Au3Ag2In [P-6m2] | HSE12s | lowest optical phonon at the zone centre (negative if imaginary): 32.66 cm⁻¹
CsKCa2As2 [P4mm] | PET-OMAD-S+D3(BJ) (machine-learned potential) | lowest optical phonon at the zone centre (negative if imaginary): 51.44 cm⁻¹
Sr2HfO4 [Pbam] | GGA-PBEsol | static dielectric constant: 23
Ag4Ge2S2Te3Se [P1] | GGA-PBEsol | lowest optical phonon at the zone centre (negative if imaginary): 24.37 cm⁻¹
In2Ga3PAs4 [R3m] | HSE06 | formation energy: -0.4 eV/atom
In4P3Sb [Pmm2] | HSE06 | bulk modulus: 61 GPa
Ag2ZnSiO4 [Pc], -1.5% isotropic strain within the (001) plane | r²SCAN | volume: 13 Å³/atom [observed: unstrained Ag2ZnSiO4 (Pc): volume = 12.98 Å³/atom (diffraction)]
Mg2Hg3Se3Te2 [R3m], -3% isotropic strain within the (0001) plane | r²SCAN | lowest optical phonon at the zone centre (negative if imaginary): 13.93 cm⁻¹
Ti3MoAl2 [P4/mmm] | HSE06 | computed band gap: 0.0 eV
CaLaAsTe [R3m] | RPA@r2SCAN | formation energy: -1.7 eV/atom
Sn5Si7 [Cm], at 3 GPa | PET-OMAD-S (machine-learned potential) | volume: 26 Å³/atom
Cu2Ga2O5 [R3m] | GGA-PBEsol | density of states within about 0.2 eV of the Fermi level: 0.667 states/eV per atom | spin polarisation near the Fermi level: -50.99 % | largest spin moment on one atom: 0.584 μB
Ti4NbV3Si4 [I-42m] | SevenNet-l3i5 (machine-learned potential) (remark: without LO-TO splitting) | highest zone-center phonon: 397 cm-1
Mo4VRu [P4/mmm] | r²SCAN | resistivity times mean free path, ρλ (along c): 15.66 10⁻¹⁶ Ω m²
aluminum niobate [Cmmm] | HSE06 (remark: doubtful: it includes the strain energy of another functional's geometry) | energy relative to the I-4m2 structure: -3.76 meV/atom
YAu2Mg2 [I4/mmm] | GGA-PBEsol | density of states within about 0.2 eV of the Fermi level: 0.517 states/eV per atom | elastic constant C11: 80.76 GPa | elastic constant C12: 82.69 GPa | elastic constant C13: 66.53 GPa | elastic constant C33: 142.7 GPa | elastic constant C44: 24.70 GPa
NaSe [Immm] | BLYP | density of states within about 0.2 eV of the Fermi level: 0.469 states/eV per atom | mean Fermi velocity: 5.150 10⁵ m/s
Hf4CB3 [P4/mmm] | LAK | volume: 14 Å³/atom
Al4PAsSb2 [I-4] | r²SCAN | computed smallest direct gap: 1.542 eV
SrPtO3 [Imma] | HISS | volume: 12 Å³/atom
europium dicarbide [I4/mmm], +3% isotropic strain within the (001) plane | GGA-PBEsol | largest spin moment on one atom: 6.532 μB | energy relative to the unstrained cell: 13.27 meV/atom | mean in-plane stress, positive in tension: 4.215 GPa
A15 tungsten, +1% strain along [110], no Poisson relaxation | MACE-MPA-0 (machine-learned potential) | energy relative to the unstrained cell: 1.898 meV/atom | uniaxial stress, positive in tension: 3.704 GPa
Ca3InO [Pm-3m], at 6 gigapascals | GGA-PBEsol | electron-phonon coupling constant λ: 0.401 | electrons' mean free path at 300 K: 4.587 nm
BaCaMg2 [P4/mmm] | MACE-MPA-0 (machine-learned potential) | volume: 36 Å³/atom
Hf3TiN4 [Cmmm] | r²SCAN | resistivity at 300 K: 22 μΩ cm
LaInTe2 [R3m], under uniaxial strain of -1% in the [11-20] direction | LDA (remark: doubtful: the gap is so narrow that the bands may be crossed or inverted) | computed smallest direct gap: 1.010 eV
Hg4Mg3Se2Te5 [R3m] | PBE0+SOC | computed smallest direct gap: 0.608 eV
CdIrZn2 [I-4m2] | HSE06 (remark: doubtful: it includes the strain energy of another functional's geometry) | formation energy: -0.1 eV/atom
In3Al3N2As4 [P3m1] | r²SCAN (remark: without LO-TO splitting) | highest zone-center phonon: 724 cm-1
beta-TiCu3 | EAM (force field) (remark: without LO-TO splitting) | highest zone-center phonon: 284 cm-1
V2ReCuAs2 [Imma] | WC (remark: doubtful: it includes the strain energy of another functional's geometry) | energy of mixing from VCuAs and VReAs in the P4/nmm structure: -47.25 meV/atom
SrAuZn [Imma] | PET-OMat-S (machine-learned potential) | bulk modulus: 47 GPa